| compound | space group | system | theory | calculated band-gap energy [eV] | lab value |
|---|---|---|---|---|---|
| C15 LaRu2 | Fd-3m | - | HSE06 | 0.00 | band gap = 0 eV (a metal, no gap) |
| GaAl3AsSb3 | Amm2 | at 4 GPa | HSE06 | 0.66 | - |
| LaHfCu2 | P4/mmm | on the lattice of LaHfRh2 | HSE06 | 0.00 | - |
| RbMgSbI6 | P312 | at 2 GPa | r2SCAN | 2.56 | - |
| RuNO₂F₆ | Cmmm | pressure: 6 GPa | MS1 | 1.65 | - |
| TaBS | R-3m | at the lattice parameters of TaBSe | r2SCAN | 0.00 | - |
| Ga7P5Sb2 | R3m | - | PBEsol+D3(BJ) | 0.00 | - |
| ordered In₀.₅Al₀.₅BP₂ | Pmm2 | pressure: 2.5 GPa | LDA | 0.18 | - |